Calculated properties

Crystal & Symmetry & System & experiment & Functional & Remark & Result \\
\hline
RuIn3 & P42/mnm & +0.8% uniaxial strain along [110] & - & MACE-MPA-0 (machine-learned potential) & - & volume per atom 22.8 Å³/atom \\
Fe3Al2Sn & P-3m1 & - & - & MACE-MPA-0 (machine-learned potential) & - & minimum optical phonon frequency ω$_{min}$ at the Γ point (imaginary modes negative) 127.9 1/cm \\
orthorhombic Si$_{2}$Ge$_{3}$C & #44 & - & - & r²SCAN & - & volume per atom 17.9 Å³/atom \\
Mg5S3SeTe & Imm2 & at 1 GPa & - & r²SCAN & - & theoretical E$_{g}$ 2.30 eV \\
tetragonal In$_{8}$Ta$_{3}$Hf & #139 & - & - & HSE03 & - & volume per atom 21.9 Å³/atom \\
hexagonal Cu$_{5}$Pt & #189 & - & - & PBEsol & - & bulk modulus B 184 GPa \\
tetragonal PdAu$_{2}$Cr & #123 & - & - & r²SCAN & - & mass density 14.17 g/cc; mean distance to the closest neighbouring atom 2.837 Å; unit cell dimension a 4.013 Å; length of lattice vector c 4.019 Å; average distance from the Au site to its 12 nearest neighbors 2.839 Å \\
chalcopyrite cadmium tin phosphide & - & +6.75% shear, axes [001] and [100] & unstrained CdSnP2 (I-42d): band gap = 1.17 eV & rSCAN & - & theoretical E$_{g}$ 0.51 eV \\
orthorhombic LaS$_{2}$ (lanthanum disulfide) & #71 & - & - & r²SCAN & - & average high-frequency dielectric constant 5.589; directionally averaged long-wavelength refractive index 2.364 \\
LuTiSbO6 & P312 & - & - & r²SCAN & - & volume per atom 12.1 Å³/atom \\
tetragonal MgCs$_{2}$H$_{4}$ & #139 & +1.6% [100] uniaxial strain & - & PBEsol & without LO-TO splitting & maximum zone-center phonon frequency (no LO-TO splitting) 1034 1/cm \\
monoclinic GaAl$_{2}$MoSc$_{2}$ & #12 & - & - & r²SCAN & - & volume per atom 17.8 Å³/atom \\
trigonal Cs$_{3}$FCl$_{2}$ & #164 & - & - & BLYP & - & volume per atom 40.7 Å³/atom \\
tetragonal AlNi$_{4}$ZnP & #123 & - & - & PBEsol & - & elastic tensor component C$_{33}$ 264.4 GPa; elastic tensor component C$_{44}$ 79.24 GPa; Poisson's ratio (Voigt–Reuss–Hill average) 0.335; longitudinal sound speed in the polycrystalline material 6.133 km s⁻¹; polycrystalline shear wave velocity 3.056 km s⁻¹; Debye temperature derived from elastic moduli 450.5 K \\
Ga5NP4 & I-4 & on the lattice of Al5NP4 & - & RS-DDH & - & theoretical smallest direct gap 2.225 eV \\
rhombohedral RhCe$_{2}$ & #166 & - & - & r²SCAN & - & formation energy -0.44 eV per atom \\